Simulation summary

Crystal	Symmetry	Theory	Remark	Result	measured
Cr₂GeAsO₈	Imm2	r2SCAN	-	maximum local magnetic moment 2.14 μB; μ_0M 0.00 T; min(E_non-FM) − E_FM -7 meV per magnetic atom	-
MgMnS₂	C2/c	r2SCAN	-	maximum local magnetic moment 4.32 μB; μ_0M 0.00 T; min(E_non-FM) − E_FM -111 meV per magnetic atom	-
CsMn₄F₁₂	R3	PBE	-	maximum local magnetic moment 3.85 μB; μ_0M 0.66 T; min(E_non-FM) − E_FM 8.1 meV per magnetic atom	-
K₂Mn₂FeS₄	Ccc2	PBE	-	maximum local magnetic moment 3.61 μB; μ_0M 0.24 T	-
SrCaCo2N2	Pmmm	r2SCAN	-	maximum local magnetic moment 1.36 μB; μ_0M 0.00 T; min(E_non-FM) − E_FM -321 meV per magnetic atom	-
Fe2Co4SiAs	P4/mmm	r2SCAN	-	maximum local magnetic moment 3.17 μB; μ_0M 1.63 T; Fermi-level spin polarization magnitude 18 %; min(E_non-FM) − E_FM 191 meV per magnetic atom	-
MnReCl₆	R3	r²SCAN+U	-	maximum local magnetic moment 4.48 μB; μ_0M 0.00 T; min(E_non-FM) − E_FM -11 meV per magnetic atom	-
KCrSe₂	R3̄m	PBE	-	maximum local magnetic moment 2.92 μB; μ_0M 0.37 T; min(E_non-FM) − E_FM 0.0 meV per magnetic atom	saturation moment per atom 0.6825 μB (in a saturating field, 2 K, vibrating-sample magnetometry)
La₂CuNiO₅	C2/m	r2SCAN	-	maximum local magnetic moment 1.47 μB; μ_0M 0.00 T; min(E_non-FM) − E_FM -97.8 meV per magnetic atom	-
KCo3Se3	Immm	r2SCAN	the magnetic order is undecided	maximum local magnetic moment 2.26 μB; μ_0M 0.00 T; Fermi-level spin polarization magnitude 0.0 %; min(E_non-FM) − E_FM -2 meV per magnetic atom	-
MnPa2O6	C2/c	r²SCAN+U	-	maximum local magnetic moment 4.31 μB; μ_0M 0.00 T; min(E_non-FM) − E_FM -2.2 meV per magnetic atom	-
Na₃GdBr₆	P2₁/c	r²SCAN+rVV10	the magnetic order is undecided	maximum local magnetic moment 6.97 μB; μ_0M 0.28 T; min(E_non-FM) − E_FM 0.0 meV per magnetic atom	-